[DFT-r2SCAN] (11-20) hexagonal PdPt surface (P-6m2, #187), d_slab = 9.5 Å: surface energy σ = 1.90 J/m²
[DFT-HSE06] cubic Mo2NbW (Fm-3m, #225), neutral Mo_W, 32-atom host supercell, chemical potentials taken from the elemental phases (remark: doubtful: it includes the strain energy of another functional's geometry): E_f = 0.10 eV
[DFT-PBEsol] tetragonal CdFrP (P4/nmm, #129): Voigt–Reuss–Hill shear modulus = 15.29 GPa, Hill Young's modulus EH = 36.42 GPa, elastic stiffness c11 = 60.59 GPa, elastic stiffness c12 = 10.61 GPa, elastic stiffness c13 = 11.68 GPa
[mBEEF] tetragonal Cs4CuKO2Se (P4/mmm, #123), Br_Se, on 1 of 4 sublattice sites (remark: doubtful: it includes the strain energy of another functional's geometry): energy of substitution = 0.08 eV
[DFT-PBEsol] C15 TiCo2 (Fd-3m), Sn substituting for Co, 1 in 16: N(E) within ~0.4 eV of EF = 1.397 states/eV per atom
[DFT-HSE06] cubic F6Fr2RhTl (Fm-3m, #225), Mg_Tl, on 1 of 4 sublattice sites (remark: doubtful): calculated width of the largest electronic gap close to EF = 1.508 eV
[DFT-PBEsol] ScCoPtGa (F-43m), (110) surface, 6.5 Å film: work function φ = 4.23 eV
[DFT-HSE06] orthorhombic BaS3Te (Pnma, #62), Cs_Ba, on 1 of 8 sublattice sites: calculated width of the largest electronic gap close to EF = 2.702 eV, calculated HOMO-LUMO energy gap ΔEHL = 0.000 eV
[HSEsol] (001) monoclinic Nb9Ta2 surface (C2/m, #12), d_slab = 12.4 Å: work function φ = 3.92 eV
[HISS] monoclinic Mo2S6Ta (Cm, #8), two-dimensional structure, N = 2 layers: work function φ = 6.28 eV
[DD-RSH-CAM] rhombohedral Ba3O9W2 (R-3c, #167), Mg_W, on 1 of 4 sublattice sites (remark: doubtful): calculated width of the largest electronic gap close to EF = 2.346 eV
[DFT (LDA)] (100) tetragonal AlGa3La surface (I4mm, #107), d_slab = 9.0 Å (remark: doubtful: it includes the strain energy of another functional's geometry): surface energy σ = 0.81 J/m²
[DFT-PBEsol] γ-CMo, Si_Mo, on 1 of 18 sublattice sites: N(E) within ~0.4 eV of EF = 0.300 states/eV per atom
[rev-vdW-DF2] monoclinic Sb4SeTe5 (P2/m, #10): cell volume per atom = 31.8 Å^3/atom
[MACE-MPA-0 (machine-learned potential)] tetragonal FeH4Rb2 (I4/mmm, #139): elastic stiffness c44 = 4.99 GPa, highest phonon frequency at q = 0 for the cell used in the calculation = 1647 cm-1, VRH Poisson's ratio = 0.336, polycrystalline longitudinal sound velocity = 3.007 km s⁻¹, S-wave velocity of the polycrystalline material = 1.494 km s⁻¹, θD from elastic constants = 181.1 K
[HISS+SOC] Ga3Al2As3Sb2 (Cm), (010) surface, 6.2 Å film: calculated direct band gap = 1.267 eV
[DFT (LDA)] monoclinic AlAtSe (C2/m, #12), neutral At_i, 36-atom host supercell, chemical potentials taken from the elemental phases (remark: doubtful: it includes the strain energy of another functional's geometry): E_f = 1.01 eV
[EAM (force field)] Ti3MoAl2 (Cmmm): cell volume per atom = 17.5 Å^3/atom
[r2SCAN+D3(BJ)] 2H-NbTe2 (P63/mmc), neutral Nb vacancy, 24-atom cell, Te-rich: E_f = 1.23 eV
[DFT-HSE06] orthorhombic CoFe6NiPd8 (Cmmm, #65) (remark: doubtful: it includes the strain energy of another functional's geometry): ΔEf = -0.33 eV per atom
[DFT-HSE06] trigonal Ga4In2P3Sb3 (P3m1, #156): calculated HOMO-LUMO energy gap ΔEHL = 0.066 eV
[DFT-HSE06] Pb2SeTe (P4/nmm), (110) surface, 9.4 Å film: E_vac − E_VBM = 4.70 eV
[r2SCAN+rVV10] MgV2O2F8 (C2/m), sheet, 3 layers: CBM depth below vacuum = 6.42 eV
[r2SCAN+SOC] (10-10) hexagonal GaNiZr surface (P-62m, #189), d_slab = 11.8 Å (remark: doubtful: it includes the strain energy of another functional's geometry): surface energy σ = 2.28 J/m²
[vdW-DF3-opt1] orthorhombic MoTaW2 (Imm2, #44): N(E) within ~0.2 eV of EF = 0.393 states/eV per atom, average electron speed at the Fermi level = 7.847 10⁵ m/s
[r2SCAN+SOC] tetragonal Nb2Ru5Ti3 (P4/mmm, #123): N(E) within ~0.2 eV of EF = 0.597 states/eV per atom
[r2SCAN+SOC] (110) tetragonal Ga2SnTe surface (I-42d, #122), d_slab = 10.9 Å (remark: doubtful: it includes the strain energy of another functional's geometry): surface energy σ = 0.51 J/m²
[DFT-HSE06] AgGaS2 (P3m1): cell volume per atom = 18.9 Å^3/atom [measured: AgGaS2 (I-42d): volume = 21.15 Å³/atom (diffraction)]
[DFT-r2SCAN] TaSi2 (P3112), Bi substituting for Si, 1 in 18: lattice constant a = 4.834 angstrom, unit-cell parameter c = 6.624 angstrom, average distance from the impurity site to the 14 nearest atoms = 2.950 angstrom, volume change per atom = 3.478 %
[MGGAC] orthorhombic Al2B3In3P8 (P222, #16): harmonic mean of the directional hole effective masses = 0.305 mₑ
[DFT-PBEsol] (100) orthorhombic I5LiNa4 surface (Immm, #71), d_slab = 4.4 Å: CBM depth below vacuum = 2.26 eV
[DFT-PBEsol] tetragonal CoPdPtV (I-4m2, #119), Fe_Co, on 1 of 8 sublattice sites (remark: doubtful): N(E) within ~0.4 eV of EF = 1.024 states/eV per atom, spin polarisation in the vicinity of the Fermi level = -40.07 %, M_tot per cell = 5.322 Bohr magnetons, largest atomic spin magnetic moment = 2.507 Bohr magnetons